DFT-r2SCAN predicts that LaSF [R-3m] has a theoretical density of 4.520 g/cm³, a mean nearest-neighbor separation of 2.685 Å, a lattice parameter a of 4.279 Å, a c-axis lattice parameter of 26.41 Å and a minimum distance from La to any other atom of 2.485 Å. Experiment gives LaSF (tetragonal PbFCl type, P4/nmm) a density of 5.581 g/cm³ (X-ray density).
DFT-r2SCAN gives CuAlS2 [P-4m2] (at 6 GPa) a lattice parameter a of 3.642 Å, a c-axis lattice parameter of 5.201 Å, a theoretical density of 3.722 g/cm³, a mean nearest-neighbor separation of 2.236 Å, a shortest Cu–neighbor distance in the first coordination shell of 2.241 Å and a maximum first-shell Cu–neighbour separation r_max of 2.241 Å. Measurements on CuAlS2 (chalcopyrite, I-42d) at ambient pressure find a density of 3.47 g/cm³.
DFT-r2SCAN predicts that kesterite Cu2ZnSnSe4 [I-4] (-0.5% biaxial strain in the (100) plane) has a volume of 23.0 Å³ per atom. In the lab, unstrained Cu2ZnSnSe4 (I-42m) shows a volume of 22.93 Å³/atom (diffraction).
SCAN+rVV10 gives SnTe2 [#43] a calculated minimum direct band gap of 1.095 eV.
PET-OMAD-S+D3(BJ) (machine-learned potential) predicts that YAgS2 [#164] has a volume of 19.7 Å³ per atom.
DFT-r2SCAN gives SiTeS [#24] an orientation-averaged phonon thermal conductivity at 300 K of 4.302 W/mK and a mean phonon thermal conductivity κ_ph at 300 K, excluding phonon-isotope scattering of 4.405 W/mK.
DFT-HSE06 predicts that LaInO3 [#194] has a volume of 15.6 Å³ per atom. When LaInO3 (Pnma) is measured, the volume is 13.97 Å³/atom (295 K, diffraction).
DFT-r2SCAN gives PdSn2 [#58] a theoretical density of 8.392 g/cm³, a mean nearest-neighbor separation of 2.711 Å, a lattice parameter a of 6.427 Å, a cell parameter along the b axis of 6.553 Å, a c-axis lattice parameter of 3.231 Å and a ⟨d_NN⟩ (Pd site, 6-fold coordination) of 2.712 Å.
DFT-r2SCAN gives In3GaNAs3 [#38] a N(E) within ~0.2 eV of E_F of 0.160 states/eV per atom.
N12 predicts that Sc2TaAsO8 [Cmmm] has an effective mass of electrons of 0.74 m_e.
optB88-vdW predicts that MnNiO2 [#65] has a magnetic moment per atom of 1.10 μ_B/atom.
DFT-PBEsol predicts that Hf2MoIn [P4/mmm] (remark: without LO-TO splitting) has a maximum zone-center phonon frequency (no LO-TO splitting) of 195 cm⁻¹.
DFT-HSE06 predicts that WFe [#65] has a calculated bandgap energy of 0.00 eV.
SevenNet-l3i5 (machine-learned potential) gives Au5ZnAl2 [#65] (remark: doubtful: it relaxed to a cell whose proportions differ from the given one's by over 8%) a softest optical mode frequency at q = 0 (negative if unstable) of -35.12 cm⁻¹.
HISS+SOC predicts that HfMo5 [#123] has a calculated bandgap energy of 0.00 eV.
DFT-r2SCAN predicts that SiC [#44] (under 2 GPa pressure) has a maximum first-shell C–neighbour separation r_max of 1.622 Å and a volumetric strain of -1.011 %.
BEEF-vdW gives CdHgSTe [#8] an E_form of -0.27 eV atom⁻¹.
PBEsol+SOC predicts that MgNiPtZn [#216] has a N(E) within ~0.2 eV of E_F of 0.477 states/eV per atom.
rVV10 gives Zr3Se2Te4 [#164] an E_form of -0.99 eV atom⁻¹.
DFT-r2SCAN gives Ba4SeS5 [Cm] (remark: doubtful) a harmonic average of the effective mass of holes over crystal directions of 0.814 m_e.
rVV10 predicts that NOIF4 [I4cm] (at 3 GPa) has a volume of 14.6 Å³ per atom.
DFT (LDA) predicts that Al2AsSb [#122] (biaxially strained by +2.4% in the (001) plane, cell otherwise fixed) has a calculated minimum direct band gap of 0.999 eV.
DFT-HSE06 predicts that LuAlO3 [#155] (fixed GaAlO3 cell) has a calculated bandgap energy of 6.99 eV.
DFT-PBEsol predicts that InGa4Bi5 [#119] has a N(E) within ~0.2 eV of E_F of 0.129 states/eV per atom, a G_H of 17.46 GPa, a Young's modulus (Voigt–Reuss–Hill average) of 45.78 GPa, a C11 of 65.40 GPa, a C12 of 23.40 GPa and a C13 of 32.30 GPa.